Computed values

With r2SCAN, we obtain for RhTe₂ [Pnma] a volume of 24 Å³/atom. Experimentally, RhTe2 (Pa-3) has a volume of 22.27 Å³/atom (diffraction).
With r2SCAN+rVV10, we obtain for BaIBr₂ [P-1] a formation energy of -1.8 eV/atom.
With r2SCAN, we obtain for CsCl-type FeTi a density of 6.79 g/cm³, a cohesive energy of 4.90 eV/atom and a states at Fermi level of 0.187 per eV per atom. Experimentally, it has a density of 6.5 g/cm³ (CsCl type).
Calculations on MoSe [P6₃/m] with r2SCAN+rVV10 yield a density of 6.38 g/cm³, an energy above competing phases of 94 meV/atom, a cohesive energy of 4.82 eV/atom and a states at Fermi level of 0.54 per eV per atom.